CsC (space group Immm) | PBEsol | calculated bandgap 2.91 eV
Hf3PtSe8 (space group P-3m1) | HSE06+D3(BJ) | calculated bandgap 0.35 eV
ordered Zn0.25Cd0.75CN2 (space group R-3m) | HSE06 | calculated bandgap 3.38 eV
BaHBrCl (space group Pm), under biaxial strain of -0.5% in the (001) plane | HSE06 | calculated bandgap 6.31 eV
Cu3Au-type Pt3In, under biaxial strain of +0.8% in the (111) plane | HSE06 | calculated bandgap 0.00 eV; vs experiment: unstrained Pt3In (Cu3Au type, Pm-3m): band gap = 0 eV (a metal, no gap)
Cr2CSn (space group P63/mmc) | PBEsol+DMFT | calculated bandgap 0.00 eV
Zr3FeZn2 (space group P4/mmm) | PBEsol+SOC | calculated bandgap 0.00 eV
YInSb2S8 (space group C2/m) | r2SCAN+D3(BJ) | calculated bandgap 0.57 eV
TiNbAgAl5 (space group P4/mmm), in the unit cell of TiNbCuAl5 | HISS | calculated bandgap 0.00 eV
zinc-blende CdS (space group F-43m), +1.5% shear strain between [110] and [001] | GW (G₀W₀@r2SCAN) | calculated bandgap 2.20 eV; vs experiment: unstrained CdS (sphalerite, F-43m): band gap = 2.42 eV (298 K)
Ti2CN (space group Cmc21) | HSE06 | calculated bandgap 0.00 eV
AgZn4 (space group C2/m) | PBEsol | calculated bandgap 0.00 eV
ordered Cd0.25Zn0.75S (space group R3m), external pressure of 3 GPa | HSE06 | calculated bandgap 2.80 eV; vs experiment: Cd0.25Zn0.75S (alloy, P63mc): band gap = 3.2 eV (film, optical absorption)
ZrSSe (space group P3m1), under biaxial strain of +1% in the (0001) plane | LDA | calculated bandgap 0.31 eV; vs experiment: unstrained ZrSSe (alloy, P-3m1): band gap = 1.32 eV (optical absorption)
Cs2Al2As2S (space group C2/m), in the unit cell of Cs2Al2P2S | PBEsol0 | calculated bandgap 2.93 eV
Ge2BiInTe5 (space group Cm) | r2SCAN | calculated bandgap 0.35 eV
LiBeAs (space group P4/nmm), under biaxial strain of +1.5% in the (100) plane | HSE06@PBE | calculated bandgap 1.56 eV
YNiSi2 (space group Amm2) | PBEsol+DMFT | calculated bandgap 0.00 eV
TeSeO6 (space group R-3), +2.4% uniaxial strain along [0001] | evGW0@r2SCAN | calculated bandgap 2.72 eV
LaCoIrGe2 (space group I-4m2) | LDA | calculated bandgap 0.00 eV
K2YBiSeS3 (space group Pm) | DD-PBE0 | calculated bandgap 2.99 eV
cubic perovskite BaMoO3, uniaxial [111] strain of -2% | LDA | calculated bandgap 0.00 eV
AlSiCN (space group P3m1) | r2SCAN | calculated bandgap 3.88 eV
chalcopyrite ZnGeAs2 | PBE0 | calculated bandgap 1.62 eV; vs experiment: band gap = 1.15 eV (chalcopyrite, at Γ)
LiSbTe2 (space group R-3m) | r2SCAN | calculated bandgap 0.97 eV
YRh2GeAs (space group I4mm) | HSE06 | calculated bandgap 0.00 eV
WRuCoCu (space group Pmmm) | PBEsol+DMFT | calculated bandgap 0.00 eV
chalcopyrite MgSnAs2, in the unit cell of CdSnAs2 | mBJ | calculated bandgap 1.17 eV
In3BN3P (space group P3m1) | HSE06 | calculated bandgap 0.00 eV
ordered SrSiAs1.5P0.5 (space group C2) | HLE16 | calculated bandgap 1.49 eV
WRu3Al2 (space group P4/mmm), under biaxial strain of +1% in the (100) plane | HISS | calculated bandgap 0.00 eV
LaCo2Si2 (space group Fmmm) | PBEsol+DMFT | calculated bandgap 0.00 eV